Computed values

Hf2OsPdP2 (space group P-4m2) / HSE06 / volume 17.6 Å³ per atom
orthorhombic Ca5Sc3 (space group Cmmm) / PBEsol / elastic Debye temperature 193.6 K
tetragonal Pt2NiAl3 (space group P-4m2), at 16 GPa / HSE06 / calculated band gap 0.00 eV
cubic TbPtBi (space group F-43m) / PBEsol+U+SOC / density of states within about 0.2 eV of the Fermi level 0.042 states/eV per atom / largest spin moment on one atom 5.878 μB / largest orbital moment on one atom, in size 1.440 μB
tetragonal MgLi2SiS4 (space group I-42m) / HSE06 / calculated band gap 4.33 eV
tetragonal RuAl2 (space group I4/mmm), +0.75% biaxial strain in the (100) plane / PBEsol / volume 13.8 Å³ per atom
hexagonal bismuth monotelluride (space group P63/mmc) / OFR2 / formation energy 0.13 eV per atom; vs experimental value: BiTe (P-3m1): formation enthalpy -34 kJ/mol (298 K, EMF of concentration cells)
tetragonal BaMgIn3 (space group I-4m2), +1.5% uniaxial strain along [100] / BEEF-vdW / volume 31.2 Å³ per atom
Mn5Fe (space group Cm), +1.6% biaxial strain in the (100) plane / PET-OMat-S (machine-learned potential) / energy relative to the unstrained cell 5.451 meV/atom / mean in-plane stress, positive in tension 4.855 GPa
orthorhombic GaIn2N3 (space group Imm2) / TASK / electron effective mass 0.09 electron masses
VIr7 (space group P-6m2) / SevenNet-l3i5 (machine-learned potential) / volume 14.3 Å³ per atom
triclinic AgCu3In (space group P-1) / PBEsol / density of states within about 0.2 eV of the Fermi level 0.297 states/eV per atom
PtSi (space group P63/mmc) / LAK / density of states within about 0.2 eV of the Fermi level 0.324 states/eV per atom / mean Fermi velocity 9.503 10⁵ m/s
tetragonal Ni3Ga (space group I4/mmm) / LDA (remark: doubtful: it includes the strain energy of another functional's geometry) / formation energy -0.32 eV per atom
rhombohedral CsInS2 (space group R-3m), on the lattice of CsScS2 / HSE06 / calculated smallest direct gap 3.291 eV / hole mass (harmonic mean over directions) 0.655 m_e
NaSrGeNbO6 (space group F-43m) / BEEF-vdW / shear modulus (Hill average) 106.7 GPa / Young's modulus (Hill average) 264.7 GPa / elastic constant C11 312.0 GPa / elastic constant C12 98.82 GPa / elastic constant C44 106.8 GPa
B1 cesium fluoride / HSE06 / calculated smallest direct gap 7.545 eV
rhombohedral copper aluminum disulfide (space group R-3m) / PET-OMat-S (machine-learned potential) / volume 18.9 Å³ per atom; vs experimental value: CuAlS2 (I-42d): volume 18.57 Å³/atom (diffraction)
gamma′-trinickel aluminide (space group Pm-3m), +1% biaxial strain in the (001) plane / PBEsol / volume 11.0 Å³ per atom
hexagonal PrNiGe (space group P63/mmc) / PBEsol+SOC / density of states within about 0.2 eV of the Fermi level 2.711 states/eV per atom / largest spin moment on one atom 1.677 μB / largest orbital moment on one atom, in size 1.288 μB
orthorhombic SnGe2C2 (space group Imm2) / MS0 / density of states within about 0.2 eV of the Fermi level 0.111 states/eV per atom
rhombohedral K4CuCl5 (space group R3m) / vdW-DF-C09 / electron effective mass 0.66 electron masses
trigonal PbSbAsO6 (space group P312) / GW (G0W0@r²SCAN) / calculated smallest direct gap 4.742 eV
hexagonal mercurous fluoride (space group P63mc) / HSE06+D3(BJ) / density of states within about 0.2 eV of the Fermi level 0.202 states/eV per atom / mean Fermi velocity 9.590 10⁵ m/s
hexagonal LuPt5 (space group P6/mmm) / SCAN (remark: doubtful: it includes the strain energy of another functional's geometry) / formation energy -0.73 eV per atom
tetragonal PtPd2Cu9 (space group P4/mmm) / r2SCAN / density of states within about 0.4 eV of the Fermi level 0.390 states/eV per atom
tetragonal Sc3CoPt2 (space group P4/mmm), -0.75% biaxial strain in the (001) plane / OFR2 / density of states within about 0.2 eV of the Fermi level 0.534 states/eV per atom
rhombohedral H6VO3F3 (space group R3m) / r2SCAN / largest spin moment on one atom 1.547 μB
orthorhombic ScHfNO2 (space group I212121), +1% biaxial strain in the (001) plane / mBEEF / hole mass (harmonic mean over directions) 0.959 m_e
cubic Cr3In (space group Pm-3n) / PBEsol / lowest optical phonon at the zone centre (negative if imaginary) 74.41 cm⁻¹
orthorhombic scandium phosphate (space group Cmcm) / LDA (remark: doubtful: it includes the strain energy of another functional's geometry) / formation energy -3.17 eV per atom
rhombohedral lithium hexachloroniobate (space group R-3) / vdW-DF-cx / bulk modulus 21 GPa